When NiCo₄ (Immm, orthorhombic) (-1.2% (100) biaxial strain) is calculated with DFT (PBEsol), the average volume per atom is 10.2 Å³/atom.
When Ga₃PAs₂ (P3m1, trigonal) (+1% uniaxial strain parallel to [0001]) is calculated with MS2, the average volume per atom is 22.3 Å³/atom.
When PbSnZn₂Mg₂O₈ (C2/m, monoclinic) is calculated with hybrid DFT (HSE06), the average volume per atom is 11.8 Å³/atom.
When Hf₄C₂SbTe (P-6m2, hexagonal) is calculated with rev-vdW-DF2, the average volume per atom is 17.5 Å³/atom.
Measurements on AgSrSb (P63/mmc) find a volume of 27.93 Å³/atom (diffraction). When AgSrSb (P6₃/mmc, hexagonal) is calculated with SevenNet-0+D3(BJ) (machine-learned potential), the average volume per atom is 27.3 Å³/atom.
We ran DFT (PBEsol) on GaAl2As3 (Imm2) (at 3 GPa) and found that its average volume per atom is 22.1 Å³/atom.
We ran DFT (PBEsol) on Hf2N2S (Immm) (-2.4% uniaxial strain along [010]) and found that its average volume per atom is 16.2 Å³/atom.
We ran PET-OMAD-S (machine-learned potential) on ordered In₀.₅Ga₀.₅S (I4/mcm, tetragonal) and found that its average volume per atom is 22.1 Å³/atom.
We ran r2SCAN+SOC on InAu₃Sc₄ (R-3m, rhombohedral) (under an applied pressure of 3 GPa) and found that its average volume per atom is 19.4 Å³/atom.
When ZnSiP2 (Pna21) is calculated with PET-MAD-S 1.6 (machine-learned potential), the average volume per atom is 19.0 Å³/atom.
As measured, unstrained BN (P63/mmc) has a volume of 9.04 Å³/atom (diffraction). When h-boron nitride (P6₃/mmc, hexagonal) (+3.6% uniaxial strain parallel to [1-100]) is calculated with r2SCAN+rVV10, the average volume per atom is 9.0 Å³/atom.
We ran DFT (PBEsol) on CaNa₂SbH (P4/mmm, tetragonal) and found that its average volume per atom is 21.2 Å³/atom.